First-principles data

We ran PBEsol on TaVO5 [I4mm] (remark: doubtful: the gap is so narrow that the bands may be crossed or inverted) and found that its theoretical Eg^dir is 0.135 eV.
Experimentally, unstrained NaNO2 (Imm2) has an optical gap of 3.22 eV (77 K, optical absorption onset). We ran PBEsol on ferroelectric sodium nitrite (uniaxial strain ∥ [010]: -0.8%) and found that its theoretical Eg^dir is 2.609 eV.
We ran HSE06@PBE on Li₂TaNbO₆ [R3̄, #148] (uniaxial strain ∥ [11̄00]: +1.6%) and found that its theoretical Eg^dir is 4.792 eV.
Experiment gives unstrained CuGaSe2 (chalcopyrite, I-42d) a band gap of 1.68 eV. When chalcopyrite copper gallium diselenide [I4̄2d, #122] (uniaxial strain ∥ [110]: +1%) is calculated with PBEsol (remark: doubtful: the gap is so narrow that the bands may be crossed or inverted), the theoretical Eg^dir is 0.119 eV.
In the lab, unstrained ZnSe (wurtzite, P63mc) shows a band gap of 2.8 eV. We ran HSE06@PBE on zinc selenide [P6₃mc, #186] (at the lattice parameters of ZnS) and found that its theoretical Eg^dir is 3.202 eV.
We ran HSEsol on GeSiN₂O [P2₁, #4] and found that its theoretical Eg^dir is 5.173 eV.
When Ga2AlB3N6 [Amm2] is calculated with HSE06@PBE, the theoretical Eg^dir is 3.530 eV.
As measured, unstrained Ta2O5 (Amm2) has a band gap of 4.0 eV (powder, diffuse reflectance). When tantala [Pmmn, #59] (uniaxial strain ∥ [010]: +1.5%) is calculated with PBE (remark: doubtful: the cell may not be fully relaxed), the theoretical Eg^dir is 2.807 eV.
We ran HSE06@PBE on Cd5ZnS5Se [P3m1] (at 0.5 GPa) and found that its theoretical Eg^dir is 1.628 eV.
When phenacite-type germanium nitride (uniaxial strain ∥ [0001]: +0.8%) is calculated with PBE, the theoretical Eg^dir is 1.839 eV.
Experimentally, SnO (P4/nmm) has a smallest direct gap of 2.5 eV. We ran HSE06@PBE on tin monoxide [Cmce, #64] and found that its theoretical Eg^dir is 2.397 eV.
As measured, unstrained SiC (cubic, F-43m) has a smallest direct gap of 6.0 eV (300 K). When SiC [P63mc] (+1.6% biaxial strain in the (0001) plane) is calculated with GFN1-xTB (tight binding), the theoretical Eg^dir is 2.982 eV.